Simulation summary

[GGA-PBE] CrFeS2 in P-3m1: total magnetic moment per atom = 1.50 μB per atom
[GGA-PBEsol] orthorhombic VNbO4 in Pmma: total magnetic moment per atom = 0.33 μB per atom
[DFT-LDA] awaruite (Ni3Fe), (111) face, 4.0 Å thin film: total magnetic moment per atom = 1.15 μB per atom
[r²SCAN+D3(BJ)-ATM] corundum vanadium sesquioxide (remark: doubtful: the result may owe much to the strain of another method's geometry): total magnetic moment per atom = 0.80 μB per atom
[GGA-PBE] (0001) χ-WCo3 surface, 6.1 Å thin film: total magnetic moment per atom = 0.41 μB per atom
[GGA-PBE] (10-11) trigonal PtNi2 surface in P-3m1, 4.3 Å thin film: total magnetic moment per atom = 0.60 μB per atom
[GGA-PBEsol] (110) orthorhombic CoNi2Cu3 surface in Pmmm, 8.2 Å thin film: total magnetic moment per atom = 0.47 μB per atom
[GGA-PBE] hexagonal NiFe in P-6m2: total magnetic moment per atom = 1.58 μB per atom [expt.: Fe0.5Ni0.5 (alloy, Fm-3m): saturation moment per atom = 1.69 μB (experimental value quoted from Swartzendruber et al.)]
[GGA-PBE] (010) orthorhombic CoFe surface in Cmmm, 6.1 Å thin film: total magnetic moment per atom = 2.26 μB per atom
[DFT-LDA] (11-20) rhombohedral CoAl3 surface in R-3m, 7.0 Å thin film: total magnetic moment per atom = 0.18 μB per atom
[BLYP] orthorhombic MnCoPdNi in Pmm2: total magnetic moment per atom = 1.55 μB per atom
[GGA-PBE] KEuAu2Al2 in Cm, (010) surface, 4.9 Å film: total magnetic moment per atom = 1.22 μB per atom
[DFT-LDA] B20 manganese monosilicide: total magnetic moment per atom = 0.30 μB per atom [expt.: saturation moment per atom = 0.2 μB (B20, spontaneous moment per Mn; helimagnetic in zero field)]
[GGA-PBE] Fe4Ni3 in C2/m, (110) surface, 3.9 Å film: total magnetic moment per atom = 1.90 μB per atom
[GGA-PBE] monoclinic AlFe3Co in Cm: total magnetic moment per atom = 1.63 μB per atom
[GGA-PBEsol] CuNi2O4 in Fd-3m: total magnetic moment per atom = 0.09 μB per atom